First-principles data

| Crystal | Symmetry | Functional | Isotropic shear modulus [GPa] | Isotropic Young's modulus [GPa] | Isotropic Poisson's ratio | Elastic constant C11 [GPa] | Elastic constant C12 [GPa] | Elastic constant C13 [GPa] | experimental value |
|---|---|---|---|---|---|---|---|---|---|
| antigorite m = 17 (Mg48Si34O85(OH)62) | - | HSE06+D3 | 41.9 | 105 | 0.255 | 105 | 17.5 | 20.4 | - |
| titanium aluminum carbide 312 MAX phase | - | revTPSS | 136 | 320 | 0.180 | 372 | 78.6 | 73.8 | shear modulus 124 GPa (295 K, pulse-echo ultrasound), Young's modulus 297 GPa, Poisson's ratio 0.2 (295 K, pulse-echo ultrasound) |
| rock-salt LaTe | Fm-3m | optB86b-vdW | 22.8 | 60.7 | 0.331 | 156 | 11.7 | 11.7 | - |
| triclinic CuWO4 | P-1 | PBE+U | 42.3 | 107 | 0.271 | 142 | 88.9 | 81.8 | - |
| brownmillerite dicalcium ferrite | - | revPBE | 48.1 | 126 | 0.312 | 176 | 80.9 | 75.8 | - |
| antifluorite magnesium germanide | Fm-3m | HSE06+D3 | 53.4 | 124 | 0.162 | 132 | 26.1 | 26.1 | shear modulus 46.9 GPa (single crystal, isotropic average of measured single-crystal elastic constants), C11 117.9 GPa (sound velocities), C12 23 GPa |
| NaCrSi2O6 | C2/c | PBE0 | 80.5 | 201 | 0.249 | 226 | 93.3 | 59.6 | - |
| antifluorite magnesium silicide | - | B3LYP | 49.0 | 113 | 0.158 | 124 | 20.9 | 20.9 | shear modulus 47.6 GPa (Voigt average from measured stiffnesses), Young's modulus 110 GPa (resonant ultrasound), Poisson's ratio 0.18, C11 121 GPa (single crystal, 298 K, adiabatic), C12 22 GPa |
| Ni3Sn4 | C2/m | LAK | 49.0 | 125 | 0.277 | 174 | 55.4 | 55.8 | shear modulus 50 GPa (293 K, from Young's modulus and Poisson's ratio measured in compression), Young's modulus 133.3 GPa (293 K, static compression test), Poisson's ratio 0.33 (monoclinic) |
| marcasite-type iron diselenide | Pnnm | BEEF-vdW | 86.9 | 206 | 0.184 | 206 | 37.0 | 74.5 | - |
| huntite-type gadolinium iron borate | - | BLYP | 50.0 | 135 | 0.347 | 272 | 154 | 85.0 | - |
| beryllium aluminum silicate | P6/mcc | revPBE+D3 | 72.3 | 190 | 0.316 | 290 | 123 | 115 | shear modulus 79.2 GPa (beryl, 298 K, Voigt-Reuss-Hill average), Poisson's ratio 0.306 (beryl, single crystal, 298 K, sample of density 2.724 g/cm3, Hill average from single-crystal elastic constants, ultrasonic pulse), C11 280 GPa (beryl, single crystal, 298 K), C12 128.9 GPa (hexagonal, single crystal, 298 K), C13 118.5 GPa (hexagonal, single crystal, 298 K) |
| copper(II) metaarsenite | P4_2/mbc | B3LYP | 12.0 | 28.7 | 0.195 | 11.0 | 5.5 | 5.9 | - |
| Co3Al2Si3O12 | Ia-3d | optB86b-vdW | 87.7 | 226 | 0.287 | 298 | 116 | 116 | - |
| elpasolite cesium silver bismuth chloride | - | SCAN | 11.5 | 30.6 | 0.328 | 50.2 | 19.5 | 19.5 | C11 42.8 GPa (single crystal, 293 K, Brillouin light scattering), C12 21.2 GPa (single crystal, 293 K, Brillouin light scattering) |
| C15 CaAl2 | - | LAK | 48.5 | 117 | 0.205 | 134 | 32.1 | 32.1 | Young's modulus 85.5 GPa (nanoindentation), C11 97 GPa |
| TmZn | Pm-3m | RPBE | 34.4 | 86.7 | 0.259 | 90.0 | 44.9 | 44.9 | shear modulus 38.1 GPa (single crystal, 300 K, Hill average of measured single-crystal elastic constants), Young's modulus 97 GPa (single crystal, 300 K, Hill average of measured single-crystal elastic constants), Poisson's ratio 0.27 (single crystal, 300 K, Hill average of measured single-crystal elastic constants), C11 103 GPa (300 K), C12 55.23 GPa (300 K) |
| post-perovskite CaPtO3 | - | PBE+D3 | 74.4 | 193 | 0.297 | 346 | 94.5 | 64.8 | - |
| B2 MgAg | - | PBE | 28.3 | 74.0 | 0.308 | 80.7 | 56.0 | 56.0 | C11 83.8 GPa (single crystal, 300 K, ultrasonic pulse-echo), C12 56.4 GPa (at 300 K, by ultrasonic pulse-echo, on a single crystal) |
| copper | - | SCAN | 59.2 | 158 | 0.335 | 200 | 139 | 139 | shear modulus 45 GPa (fcc), Young's modulus 117 GPa (hard temper), Poisson's ratio 0.343 (A1 (fcc)), C11 170 GPa (fcc, single crystal, listed beside 0 K calculations), C12 121 GPa (fcc, single crystal, 298 K) |
| LiI | Fm-3m | r²SCANh | 13.5 | 33.3 | 0.231 | 35.2 | 13.3 | 13.3 | shear modulus 10.89 GPa (NaCl structure, polycrystal, 298 K, Voigt-Reuss-Hill average of single-crystal constants, from single-crystal elastic constants), Young's modulus 27.45 GPa (NaCl structure, polycrystal, 298 K, Voigt-Reuss-Hill average of single-crystal constants, from single-crystal elastic constants), Poisson's ratio 0.264 (single crystal, 300 K), C11 28.5 GPa (single crystal, 298 K), C12 14 GPa (NaCl type, 298 K, adiabatic) |
| Zr3Al | Pm-3m | PBE+D3 | 60.4 | 152 | 0.262 | 158 | 81.1 | 81.1 | Young's modulus 135 GPa (L1_2) |
| bcc barium metal | - | r²SCAN | 5.92 | 14.4 | 0.217 | 12.7 | 6.4 | 6.4 | shear modulus 4.8 GPa (bcc (A2), 298 K), Young's modulus 12.8 GPa (A2, 298 K), Poisson's ratio 0.28 (bcc, polycrystal, derived from measured elastic moduli), C11 12.6 GPa (single crystal), C12 8 GPa (single crystal) |
| γ′-trinickel aluminide | Pm-3m | rev-vdW-DF2 | 89.3 | 232 | 0.297 | 256 | 157 | 157 | shear modulus 77 GPa (γ', polycrystalline average), Young's modulus 203.1 GPa (polycrystal, 298 K), Poisson's ratio 0.308 (γ', polycrystalline average), C11 224.3 GPa (cubic L12, single crystal), C12 148 GPa (γ') |
| chalcopyrite CuInSe2 | I-42d | r²SCAN0 | 24.5 | 64.9 | 0.325 | 80.3 | 51.5 | 52.6 | shear modulus 21.81 GPa (polycrystal, 295 K, from pulse-echo speeds of sound), Young's modulus 68.8 GPa (chalcopyrite, ultrasound), Poisson's ratio 0.35 (polycrystal, 295 K, from pulse-echo speeds of sound) |
| mullite-type BiMn2O5 | - | PBE0 | 74.9 | 191 | 0.275 | 155 | 105 | 77.4 | - |
| hcp zinc | P6_3/mmc | HSE06 | 46.6 | 113 | 0.217 | 190 | 37.0 | 42.8 | shear modulus 36 GPa (hcp, commercial purity), Young's modulus 105 GPa (rolled), Poisson's ratio 0.24 (polycrystalline average), C11 161 GPa (hcp), C12 34.2 GPa (hcp), C13 51.7 GPa (single crystal) |
| yttrium nickel borocarbide | I4/mmm | vdW-DF-cx | 77.6 | 206 | 0.325 | 296 | 150 | 148 | C11 279.4 GPa (77 K, ultrasonic phase method), C12 157 GPa (300 K, ultrasound), C13 125 GPa (300 K, ultrasound) |
| hexagonal hafnium diboride | - | r²SCANh | 261 | 587 | 0.125 | 637 | 63.0 | 121 | shear modulus 223 GPa (ceramic), Young's modulus 500 GPa (298 K), Poisson's ratio 0.12 (polycrystal) |
| dimorphite (As4S3) | Pnma | vdW-DF2 | 3.15 | 8.43 | 0.340 | 13.4 | 7.1 | 7.5 | - |
| rutile zinc difluoride | P4_2/mnm | r²SCAN | 36.7 | 99.6 | 0.358 | 131 | 105 | 97.7 | shear modulus 39.4 GPa, Poisson's ratio 0.334 (rutile, 296 K, Hill average from single-crystal elastic constants, ultrasonic pulse), C11 125.5 GPa, C12 91.8 GPa, C13 83 GPa |
| Zn4Si2O7(OH)2·H2O | Imm2 | vdW-DF2 | 24.0 | 65.2 | 0.356 | 102 | 74.7 | 47.8 | shear modulus 27 GPa (hemimorphite, single crystal, 298 K, Voigt-Reuss-Hill average from single-crystal moduli, Brillouin spectroscopy), Poisson's ratio 0.345 (single crystal, Brillouin scattering) |